First-principles data

Q: What does PET-OMAD-S+D3(BJ) (machine-learned potential) give for TiAsCl [P3m1, no. 156] (ε_biax = +0.5% in the (0001) plane)?
A: The volume per atom is 18.6 Å^3/atom.

Task: estimate the DFT-r2SCAN result for wurtzite AlN [P63mc] (+0.8% uniaxial strain along [0001]).
Answer: volume per atom 10.4 Å^3/atom
As measured, unstrained AlN (P63mc) has a volume of 10.43 Å³/atom (diffraction).

Q: What does DFT-PBEsol give for NiPdSi2 [Pmc21, no. 26]?
A: The volume per atom is 13.2 Å^3/atom.

Q: What does r2SCAN+D3(BJ) give for magnesium silicon nitride [P3m1, no. 156]?
A: The volume per atom is 10.7 Å^3/atom.

Q: What does DFT-PBE give for Pb4Mn8Y3 [P63mc, no. 186]?
A: The volume per atom is 19.4 Å^3/atom.

Q: What does PET-OMAD-S+D3(BJ) (machine-learned potential) give for orthorhombic potassium metaniobate (-2% [100] uniaxial strain)?
A: The volume per atom is 12.5 Å^3/atom.
When unstrained KNbO3 (Amm2) is measured, the volume is 12.94 Å³/atom (diffraction).

Task: estimate the DFT-PBE result for TaGa [Cmmm, no. 65].
Answer: volume per atom 16.8 Å^3/atom

Q: What does DFT (LDA) give for germanium(II) fluoride [P212121, no. 19]?
A: The volume per atom is 14.1 Å^3/atom.
When it is measured, the volume is 16.73 Å³/atom (diffraction).

Task: estimate the SevenNet-0 (machine-learned potential) result for KLaZrNbO6 [F-43m] (at 5 GPa).
Answer: volume per atom 13.7 Å^3/atom

Task: estimate the DFT-PBEsol result for AlGaNSb [Pmm2, no. 25].
Answer: volume per atom 18.2 Å^3/atom

Task: estimate the DFT (LDA) result for Sn5Ge4Si [Cm] (+2% uniaxial strain along [010]).
Answer: volume per atom 27.1 Å^3/atom

Q: What does LAK give for BiRbK2Cl6 [Fm-3m, no. 225]?
A: The volume per atom is 37.9 Å^3/atom.

Q: What does PET-MAD-S 1.6 (machine-learned potential) give for ordered Ga0.5Al0.5 [P-3m1, no. 164]?
A: The volume per atom is 16.7 Å^3/atom.

Q: What does SevenNet-l3i5 (machine-learned potential) give for Zn2Mg5O7 [I4/mmm, no. 139] (+1.2% [001] uniaxial strain)?
A: The volume per atom is 9.9 Å^3/atom.

Q: What does DFT-PBE give for Na2SeO [P31m, no. 157]?
A: The volume per atom is 20.2 Å^3/atom.

Q: What does SevenNet-l3i5+D3(BJ) (machine-learned potential) give for α-gallia [R-3c, no. 167]?
A: The volume per atom is 9.9 Å^3/atom.
In experiments on Ga2O3 (C2/m), the volume is 10.44 Å³/atom (273 K, diffraction).